DFT results

At the isotropic Eliashberg theory in r2SCAN level, CuBe₄ (#87) (spin-orbit: if heavy) shows a r2SCAN superconducting transition temperature from isotropic Eliashberg theory including any spin-orbit correction of 1.2 K.
At the a symmetry test for piezoelectricity level, LiCaMgFeO4 (P21/m) shows a maximum electromechanical coupling coefficient k_t² of 0.0 %, a maximum longitudinal piezoelectric coefficient d_33 of 0.0 pC/N, an unsigned longitudinal piezoelectric modulus d in the c direction of 0.0 pC/N, a maximum longitudinal piezoelectric stress coefficient of 0.00 C/m², a max. clamped-film piezoelectric constant e31,f of 0.00 C/m² and a g_33,max of 0.0 mV m/N.
According to r2SCAN+rVV10, GeTe (P213) has an average volume per atom of 26.5 A^3/atom. Experiment gives GeTe (Fm-3m) a volume of 27.16 Å³/atom (diffraction).
At the r2SCAN+U level, Cu3In2AlO6 (P63/mcm) shows a net magnetic moment μ of 0.00 μB/atom.
At the AMSET without the carriers' screening of phonons (r2SCAN's bands fitted to HSE06's, with spin-orbit coupling) level, W₃Te₄Se₂ (#15) (temperature: 900, bands: hse06, carriers: electrons, doping: 19) shows an AMSET-predicted Seebeck coefficient α at 900 K for 10¹⁹ cm⁻³ electron doping of -524 μV K⁻¹.
At the AMSET without the carriers' screening of phonons (r2SCAN's bands fitted to HSE06's, with spin-orbit coupling) level, Cu₄MgNb₂Te₈ (#121) shows a polar optical phonon (POP) fraction of intrinsic hole scattering at 600 K of 93 %, an AMSET peak σS² along the most favorable axis divided by σS² along the least favorable axis at equal p-type doping and 600 K of 32.2, a p-type PF_max (AMSET, best axis, 600 K) of 20.4 μW/(cm K²), a hole conductivity σ_p from AMSET (10¹⁹ holes/cm³, 600 K) of 42 S/cm and a hole mobility at p = 10¹⁹ cm⁻³ and 600 K (AMSET) of 26 cm²/Vs.
At the r2SCAN level, CoMnSe₂ (#122) (temperature: 300) (remark: without scattering by spins) shows a lattice thermal conductivity along the most conductive direction at 300 K (BTE, r2SCAN) of 12.78 W/(m·K), a directionally averaged lattice thermal conductivity κ_l at 300 K for a monoisotopic composition (Peierls–Boltzmann equation, r2SCAN) of 12.57 W/(m·K), a lattice thermal conductivity κ_a at 300 K from r2SCAN BTE calculations of 12.11 W/(m·K), a κ_ph(300 K) parallel to b from the Peierls–Boltzmann equation at the r²SCAN level of 12.11 W/(m·K) and a lattice thermal conductivity along the c axis at 300 K (BTE, r2SCAN) of 12.78 W/(m·K).
At the HSE06 level, Zn2AlTaN4 (I-4) shows a computed band-gap energy of 3.99 eV.